* Zn2Y6Ga3Si (zinc yttrium gallium silicide) [I4mm]: DFT-PBEsol V/N 21.6 A^3/atom
* ordered PtAl0.75Ga0.25Ge [P-43m]: DFT-r2SCAN V/N 17.4 A^3/atom
* Ta3RuCN3 [Pm]: DFT-HSE06 V/N 10.8 A^3/atom
* magnesium aluminum oxide spinel [Fd-3m], -0.8% uniaxial deformation along [110]: rigid-ion Morse (force field) V/N 9.4 A^3/atom; vs experiment: unstrained MgAl2O4 (Fd-3m): volume = 9.42 Å³/atom (diffraction)
* intermetallic TaW [Cmme]: DFT-PBEsol V/N 16.6 A^3/atom
* MgBePb2P2As2 [P1]: SG4 V/N 24.3 A^3/atom
* MgAs2 [Pna21]: MS2 V/N 26.8 A^3/atom
* hafnium tetrabromide [P2/c]: MACE-MPA-0+D3(BJ) (machine-learned potential) V/N 31.9 A^3/atom
* Nb4Mn [I4/m]: DFT-r2SCAN V/N 16.5 A^3/atom
* intermetallic Ti2WCu [P4/mmm]: PET-OMat-S (machine-learned potential) V/N 15.4 A^3/atom
* Ti2PtNiGe2 (titanium platinum nickel germanide) [P-4m2]: optB88-vdW V/N 16.5 A^3/atom
* Sc3BSn [Pm-3m]: PET-OMAD-S (machine-learned potential) V/N 19.5 A^3/atom; vs experiment: volume = 19.10 Å³/atom (diffraction)
* Ti3S2Se4 [P3m1], +0.5% biaxial strain parallel to (0001): HSE06+D3(BJ) V/N 19.6 A^3/atom
* rock-salt gallium(II) telluride [Fm-3m]: MS2 V/N 24.0 A^3/atom; vs experiment: GaTe (C2/m): volume = 29.94 Å³/atom (diffraction)
* GaAl3N3P [Amm2], external pressure of 3 GPa: DFT (LDA) V/N 12.2 A^3/atom
* Hg3SnSeTe3 [P4/mmm]: DFT-r2SCAN V/N 28.1 A^3/atom